DFT results

GaSF in P3m1, #156, at 1 GPa by G0W0+BSE -> 589 nm refractive index with excitonic contributions included 2.083
AsCl3 in R-3, at 8 GPa by G0W0+BSE -> 589 nm refractive index with excitonic contributions included 2.365
CaBeAsH in P3m1 by HSE06+BSE -> 589 nm refractive index with excitonic contributions included 3.418
ferroelectric orthorhombic hafnium(IV) oxide, uniaxial [001] strain of -2.25%, laterally clamped by HSE06+BSE -> 589 nm refractive index with excitonic contributions included 2.249; vs lab value: unstrained HfO2 (phase not stated): refractive index = 1.95 (infrared)
strontium magnesium oxide SrMg4O5 in C2/m, #12, +4.5% isotropic strain within the (001) plane by HSE06+BSE -> 589 nm refractive index with excitonic contributions included 1.896
cadmium tantalum niobium oxide Cd4TaNbO9 in P3c1, #158 by HSE06+BSE -> 589 nm refractive index with excitonic contributions included 2.194
germanium(IV) selenide in I-42d, #122, +2.4% isotropic strain within the (001) plane by G0W0+BSE -> 589 nm refractive index with excitonic contributions included 2.653; vs lab value: unstrained GeSe2 (phase not stated): refractive index = 2.83 (at 589 nm, middle principal value)
pyrite-type SiN2, +2.4% isotropic strain within the (001) plane by HSE06+BSE -> 589 nm refractive index with excitonic contributions included 2.337
hafnium tin oxide HfSn2O6 in P-31m, #162 by G0W0+BSE -> 589 nm refractive index with excitonic contributions included 2.062
La3Ga5SnO14 in P321, -3% biaxial strain in the (0001) plane, other dimensions held by HSE06+BSE -> 589 nm refractive index with excitonic contributions included 1.987
magnesium monoxide in Pm-3m, #221, at 12 GPa by HSE06+BSE -> 589 nm refractive index with excitonic contributions included 1.914; vs lab value: MgO (Fm-3m) at ambient pressure: refractive index = 1.735 (at 589 nm)
ordered Sn1.5Si1.5N4 in Pm, #6 by HSE06+BSE -> 589 nm refractive index with excitonic contributions included 2.271
calcium sodium selenide CaNa2Se2 in P-3m1, #164, keeping the CaAg2Se2 lattice by HSE06+BSE -> 589 nm refractive index with excitonic contributions included 2.461
orthorhombic-I zirconium(IV) oxide in Pbca, #61, +1.5% shear, axes [010] and [001] by G0W0+BSE -> 589 nm refractive index with excitonic contributions included 2.328; vs lab value: unstrained ZrO2 (phase not stated): refractive index = 2.13
ilmenite-type magnesium metagermanate, -1% axial strain in the [0001] direction by HSE06+BSE -> 589 nm refractive index with excitonic contributions included 1.923; vs lab value: unstrained MgGeO3 (phase not stated): refractive index = 1.741 (at 589 nm, least principal value)
barium titanium oxide Ba6TiO8 in Fm-3m, #225 by G0W0+BSE -> 589 nm refractive index with excitonic contributions included 2.071
yttrium gallium oxide Y3GaO6 in Cmc21, #36, -1% isotropic strain within the (001) plane by HSE06+BSE -> 589 nm refractive index with excitonic contributions included 2.053
AlSr3O4F in I4/mcm, #140 by HSE06+BSE -> 589 nm refractive index with excitonic contributions included 1.877
lead ferrotantalate in Pmm2, #25, +2% axial strain in the [001] direction by HSE06+BSE (remark: not the ground state) -> 589 nm refractive index with excitonic contributions included 2.396
BaSiP2O8 in C2/m, -1.6% biaxial strain in the (001) plane by HSE06+BSE -> 589 nm refractive index with excitonic contributions included 1.724
aluminium nitride in Fm-3m, #225, -1.5% axial strain in the [001] direction by HSE06+BSE -> 589 nm refractive index with excitonic contributions included 2.360; vs lab value: unstrained AlN (phase not stated): refractive index = 2.2 (visible light)
MgTl2CdF6 in P4/mmm by HSE06+BSE -> 589 nm refractive index with excitonic contributions included 1.902
SnInAlMgO6 in R3, #146 by HSE06+BSE -> 589 nm refractive index with excitonic contributions included 1.974
NbSeSH in R3m, -4.5% uniaxial strain along [11-20] by HSE06+BSE -> 589 nm refractive index with excitonic contributions included 3.774
Ruddlesden-Popper ZrBa2O4 in I4/mmm, #139, +1.5% shear, axes [001] and [100] by HSE06+BSE -> 589 nm refractive index with excitonic contributions included 2.167
Li2TlNbO4 in I-42m by G0W0+BSE -> 589 nm refractive index with excitonic contributions included 2.232
HgI in I4/mmm by G0W0+BSE -> 589 nm refractive index with excitonic contributions included 3.010
calcium zinc oxide Ca4ZnO5 in I4, #79 by HSE06+BSE -> 589 nm refractive index with excitonic contributions included 2.052
lithium niobate-type zinc metagermanate, at 3 GPa by HSE06+BSE -> 589 nm refractive index with excitonic contributions included 2.036
Hg3SiS2F6 in P-3m1, #164 by HSE06+BSE -> 589 nm refractive index with excitonic contributions included 2.080
barium zirconium oxide in P21/m, #11 by HSE06+BSE -> 589 nm refractive index with excitonic contributions included 1.885
yttrium gallium oxide YGaO3 in Pm-3m, #221, keeping the LaGaO3 lattice by HSE06+BSE -> 589 nm refractive index with excitonic contributions included 2.302